Li4H3O3I [P21/m, no. 11] was studied in PW91, where its electron band mass equals 0.48 mₑ.

Within GFN1-xTB (tight binding), wurtzite InN is found to have an elastic stiffness constant C44 of 22.92 GPa, a Poisson's ratio νH in the Hill approximation of 0.335, an empirical Vickers hardness estimate of 4.307 GPa, an aggregate compressional wave velocity VP of 4.323 km/s, a transverse wave speed cT in a polycrystalline solid of 2.155 km/s and an elastic-constant Debye temperature TD of 277.7 K. In the lab, it shows a Knoop hardness of 1140 kgf/mm² (wurtzite) and a Debye temperature of 660 K (wurtzite, calorimetric, calorimetry). In the lab, InN (P63mc) shows a C44 of 55 GPa (film, grazing-incidence inelastic x-ray scattering).